{"compound": "HfTi2In", "space_group": "Pmmm, no. 47", "method": "rev-vdW-DF2", "density of states within about 0.2 eV of the Fermi level [states/eV per atom]": 1.349, "mean Fermi velocity [10⁵ m/s]": 2.174}
{"compound": "HfMnAuRh", "space_group": "F-43m, no. 216", "system": "at the lattice parameters of HfMnRuRh", "method": "HSE", "density of states within about 0.2 eV of the Fermi level [states/eV per atom]": 0.422, "spin polarisation near the Fermi level [%]": -8.87, "largest spin moment on one atom [μB]": 4.390}
{"compound": "TaCoCuAl", "space_group": "Pmm2", "method": "WC", "density of states within about 0.2 eV of the Fermi level [states/eV per atom]": 0.696, "mean Fermi velocity [10⁵ m/s]": 3.103}
{"compound": "ZrNiAl-type ScRuSi", "method": "MS1", "density of states within about 0.2 eV of the Fermi level [states/eV per atom]": 0.208}
{"compound": "TiTaPd2Si2", "space_group": "Amm2, no. 38", "system": "at the lattice parameters of TiTaNi2Si2", "method": "GGA-PBEsol", "density of states within about 0.2 eV of the Fermi level [states/eV per atom]": 0.593}
{"compound": "ordered In0.5Ga0.5", "space_group": "P4/mmm, no. 123", "method": "GGA-PBEsol", "density of states within about 0.2 eV of the Fermi level [states/eV per atom]": 0.405, "shear modulus (Hill average) [GPa]": 7.50, "Young's modulus (Hill average) [GPa]": 21.45, "elastic constant C11 [GPa]": 59.50, "elastic constant C12 [GPa]": 47.17, "elastic constant C13 [GPa]": 45.65}
{"compound": "Hf2Cr3Mn", "space_group": "R-3m, no. 166", "system": "ε_[11-20] = +2.4%, uniaxial", "method": "AM05", "density of states within about 0.2 eV of the Fermi level [states/eV per atom]": 0.706, "energy relative to the unstrained cell [meV/atom]": 5.029, "uniaxial stress, positive in tension [GPa]": 4.860}
{"compound": "Sc2S", "space_group": "P63/mmc", "system": "on the lattice of Sc2Se", "method": "HSE", "density of states within about 0.2 eV of the Fermi level [states/eV per atom]": 1.191}
{"compound": "Y2SiAlC", "space_group": "P4/mmm", "method": "TPSS", "density of states within about 0.2 eV of the Fermi level [states/eV per atom]": 0.474}
{"compound": "Na2TiCrTe4", "space_group": "P2/m", "method": "r²SCAN", "remark": "doubtful", "density of states within about 0.2 eV of the Fermi level [states/eV per atom]": 0.226}
{"compound": "MnP-type PtGe", "system": "biaxially strained by -1.5% in the (100) plane", "method": "GGA-PBEsol", "density of states within about 0.2 eV of the Fermi level [states/eV per atom]": 0.235, "energy relative to the unstrained cell [meV/atom]": 4.588, "mean in-plane stress, positive in tension [GPa]": -3.171}
{"compound": "AgAl4", "space_group": "R-3m", "method": "rev-vdW-DF2", "density of states within about 0.2 eV of the Fermi level [states/eV per atom]": 0.315}
{"compound": "ScAuAg", "space_group": "I4mm, no. 107", "system": "+2% [110] uniaxial strain, lateral dimensions fixed", "method": "GGA-PBEsol", "density of states within about 0.2 eV of the Fermi level [states/eV per atom]": 0.377, "mean Fermi velocity [10⁵ m/s]": 5.395, "energy relative to the unstrained cell [meV/atom]": 4.785, "uniaxial stress, positive in tension [GPa]": 4.207}
{"compound": "Ti2TaW5", "space_group": "C2/m, no. 12", "system": "biaxially strained by +4.5% in the (001) plane", "method": "GGA-PBEsol", "density of states within about 0.2 eV of the Fermi level [states/eV per atom]": 0.818, "energy relative to the unstrained cell [meV/atom]": 59.33, "mean in-plane stress, positive in tension [GPa]": 13.83}
{"compound": "L12 YPd3", "method": "WC", "density of states within about 0.2 eV of the Fermi level [states/eV per atom]": 0.569, "mean Fermi velocity [10⁵ m/s]": 4.123}
{"compound": "InGaNSb", "space_group": "Pm, no. 6", "method": "HISS", "remark": "doubtful", "density of states within about 0.2 eV of the Fermi level [states/eV per atom]": 0.219}
{"compound": "KTlGe", "space_group": "P-6m2, no. 187", "method": "TASK", "density of states within about 0.2 eV of the Fermi level [states/eV per atom]": 0.082}
{"compound": "MnCo2AuN", "space_group": "P4/mmm, no. 123", "method": "DFT-LDA", "density of states within about 0.2 eV of the Fermi level [states/eV per atom]": 1.055, "spin polarisation near the Fermi level [%]": -24.71, "largest spin moment on one atom [μB]": 2.257}
{"compound": "MgCu5", "space_group": "P-62m", "method": "GGA-PBEsol", "density of states within about 0.2 eV of the Fermi level [states/eV per atom]": 0.300, "shear modulus (Hill average) [GPa]": 45.86, "Young's modulus (Hill average) [GPa]": 121.7, "elastic constant C11 [GPa]": 165.3, "elastic constant C12 [GPa]": 83.40, "elastic constant C13 [GPa]": 81.92}
{"compound": "LaLuZrGa2", "space_group": "I-4m2", "system": "at 8 GPa", "method": "AM05", "density of states within about 0.2 eV of the Fermi level [states/eV per atom]": 0.959}
{"compound": "PdAl", "space_group": "Pmmn, no. 59", "system": "at the lattice parameters of NiAl", "method": "v2-sregTM", "density of states within about 0.2 eV of the Fermi level [states/eV per atom]": 0.371, "mean Fermi velocity [10⁵ m/s]": 7.525}
{"compound": "CaNiGeSi2", "space_group": "I4mm, no. 107", "method": "GGA-PBEsol", "density of states within about 0.2 eV of the Fermi level [states/eV per atom]": 0.278, "shear modulus (Hill average) [GPa]": 50.74, "Young's modulus (Hill average) [GPa]": 130.1, "elastic constant C11 [GPa]": 149.3, "elastic constant C12 [GPa]": 69.45, "elastic constant C13 [GPa]": 71.51}
{"compound": "Pd5InSb", "space_group": "P4/mmm", "method": "r2SCAN+rVV10", "density of states within about 0.2 eV of the Fermi level [states/eV per atom]": 0.186}
{"compound": "WIr2Ni", "space_group": "I4/mmm, no. 139", "method": "GGA-PBEsol", "density of states within about 0.2 eV of the Fermi level [states/eV per atom]": 0.890, "mean Fermi velocity [10⁵ m/s]": 3.567, "shear modulus (Hill average) [GPa]": 163.5, "Young's modulus (Hill average) [GPa]": 423.3, "elastic constant C11 [GPa]": 482.0, "elastic constant C12 [GPa]": 265.1}
{"compound": "Nb2Pd3", "space_group": "Immm, no. 71", "system": "+3% [010] uniaxial strain, lateral dimensions fixed", "method": "OFR2", "density of states within about 0.2 eV of the Fermi level [states/eV per atom]": 0.758}
{"compound": "Cu2HgSnSTe3", "space_group": "Cm, no. 8", "system": "1.5 GPa", "method": "SG4", "density of states within about 0.2 eV of the Fermi level [states/eV per atom]": 0.072}
{"compound": "Mn3Co4Si", "space_group": "I4/mmm, no. 139", "method": "r²SCAN", "density of states within about 0.2 eV of the Fermi level [states/eV per atom]": 0.515, "spin polarisation near the Fermi level [%]": 94.01, "largest spin moment on one atom [μB]": 3.185}
{"compound": "FeRh3Al2", "space_group": "P4/mmm, no. 123", "system": "ε_[100] = +3%, uniaxial", "method": "DFT-LDA", "density of states within about 0.2 eV of the Fermi level [states/eV per atom]": 0.589, "spin polarisation near the Fermi level [%]": -59.29, "largest spin moment on one atom [μB]": 3.040}
{"compound": "cubic perovskite SrFeO3", "space_group": "Pm-3m, no. 221", "system": "biaxially strained by -3% in the (110) plane", "experiment": "SrFeO3 (Pm-3m): ordered moment = 2.96 μB (for Fe, at 2 K, by neutron diffraction, on a single crystal)", "method": "r2SCAN+rVV10", "density of states within about 0.2 eV of the Fermi level [states/eV per atom]": 0.182, "spin polarisation near the Fermi level [%]": -9.65, "largest spin moment on one atom [μB]": 3.149}
{"compound": "YGe3", "space_group": "Cmcm, no. 63", "method": "r2SCAN-L", "density of states within about 0.2 eV of the Fermi level [states/eV per atom]": 0.307}
{"compound": "CrB-type YSi", "method": "GGA-PBEsol", "density of states within about 0.2 eV of the Fermi level [states/eV per atom]": 0.532, "mean Fermi velocity [10⁵ m/s]": 4.329}
{"compound": "Cr4Ru", "space_group": "I4/m, no. 87", "method": "rVV10", "density of states within about 0.2 eV of the Fermi level [states/eV per atom]": 1.187}